Computed values

compound & space group & case & method & remark & result & experiment \\
\hline
Al$_2$InN$_3$ & I$\bar{4}$m2, #119 & - & DFT-r2SCAN & - & average volume per atom 12.0 Å3/atom & - \\
GaB$_2$N$_2$P & I$\bar{4}$m2, #119 & under biaxial strain of +1.2% in the (001) plane & DFT-r2SCAN & - & hole effective mass (harmonic mean over directions) 0.353 m_0; strain energy 3.349 meV atom⁻¹; mean in-plane normal stress in the tension-positive convention 4.743 GPa & - \\
MoNb & P2$_1$/m, #11 & - & PET-OMAD-S (machine-learned potential) & without LO-TO splitting & maximum zone-center phonon frequency (no LO-TO splitting) 240 cm⁻¹ & - \\
fluorite-type ScH$_2$ & - & - & DFT-PBE & - & density of states within about 0.2 eV of the Fermi energy 0.236 states/eV per atom; average Fermi velocity 5.623 10⁵ m/s; G$_{VRH}$ 68.98 GPa; E$_{Hill}$ 169.2 GPa; stiffness matrix element C11 175.3 GPa; stiffness matrix element C12 67.03 GPa & - \\
rocksalt PbSe & - & +3% axial strain in the [001] direction & DFT (LDA) & - & average volume per atom 28.1 Å3/atom & unstrained PbSe (Fm-3m): volume = 28.71 Å³/atom (diffraction) \\
Cu3AgI4 & P-43m & - & vdW-DF & - & enthalpy of formation -0.41 eV atom⁻¹ & - \\
Ti$_2$ZrNbN$_4$ & P4/mmm, #123 & cell parameters taken from HfZrTi$_2$N$_4$ & DFT-r2SCAN & - & mean nearest-neighbour (NN) spacing 2.165 angstrom; mean Nb-site bond distance (CN = 6) 2.202 angstrom & - \\
A7 Sb & - & under biaxial strain of -2% in the (0001) plane & DFT-r2SCAN & doubtful: the k-mesh, or the interpolation on it, may be too coarse & density of states within about 0.2 eV of the Fermi energy 0.129 states/eV per atom & - \\